At the PBEsol level, CdTl4Sb4S [R3m] shows a minimum optical phonon frequency ω_min at the Γ point (imaginary modes negative) of 17.61 1/cm.
At the PBEsol level, B3P2Sb [Imm2] (at 6 GPa) shows an average volume per atom of 13 A^3/atom.
At the PBEsol level, NiPd₃O₄ [Fmmm] shows a mean density of states in a window of roughly ±0.4 eV centred on E_F of 0.374 states/eV per atom, a G_VRH of 40.18 GPa, a modulus of elasticity (Hill average) of 112.6 GPa, a maximum phonon frequency at Γ (simulation cell) of 616.5 1/cm, an alloy formation enthalpy from the P42/mmc parent compounds PdO and NiO of 10.36 meV atom⁻¹ and a ν_H of 0.401.
At the HSE06 level, KCd₂AlSe₄ [I4̄] (at p = 2 GPa) shows a calculated minimum vertical band gap of 2.179 eV.
At the PET-OMat-S (machine-learned potential) level, VFeRhPt [Pmmm] (uniaxial strain ε = +0.5% along [001]) (remark: without LO-TO splitting) shows a highest optical phonon frequency at Γ of 223 1/cm.
According to PBEsol, Co₂Zn₂Ge [P3̄m1] (uniaxial strain ε = -2.4% along [112̄0]) has a calculated band gap of 0.0 eV.
According to PBEsol, Ga₆AlP₃Sb₄ [R3m] has a bulk modulus of 61 GPa.
According to GFN1-xTB (tight binding), Al₄NPAs₂ [P4̄m2] has a minimum optical phonon frequency ω_min at the Γ point (imaginary modes negative) of 56.66 1/cm.
At the CHGNet 0.3.0+D3(BJ) (machine-learned potential) level, InAl3Se4 [P63mc] (remark: without LO-TO splitting) shows a highest optical phonon frequency at Γ of 434 1/cm.
At the GAM level, γ-Sr₂GeSe₄ (ε_biax = -2.25% in the (001) plane) shows an average high-frequency dielectric constant of 5.888 and a direction-averaged n(0) of 2.427.
At the MACE-MPA-0 (machine-learned potential) level, Mg₃HgO₄ [C2/m] (remark: without LO-TO splitting) shows a highest optical phonon frequency at Γ of 521 1/cm.
At the rev-vdW-DF2 level, WCl6 [R-3] (at 2 GPa) shows an average volume per atom of 23 A^3/atom. Experiment gives WCl6 (R-3) at ambient pressure a volume of 25.50 Å³/atom (diffraction).
At the r2SCAN level, Hg₇S₃SeTe₃ [R3m] (constrained to the Cd₇S₃SeTe₃ lattice) shows a minimum optical phonon frequency ω_min at the Γ point (imaginary modes negative) of 10.65 1/cm.
According to PBEsol, La₂PdCuGe₂ [P6̄m2] (at p = 6 GPa) (remark: without LO-TO splitting) has a highest optical phonon frequency at Γ of 251 1/cm.
At the r2SCAN level, HfSnS₂Te₂ [P3m1] (remark: doubtful: it includes the strain energy of another functional's geometry) shows an enthalpy of formation of -0.7 eV per atom.
At the r2SCAN level, InGaAl₂SbAs₃ [Cm] shows an average volume per atom of 26 A^3/atom.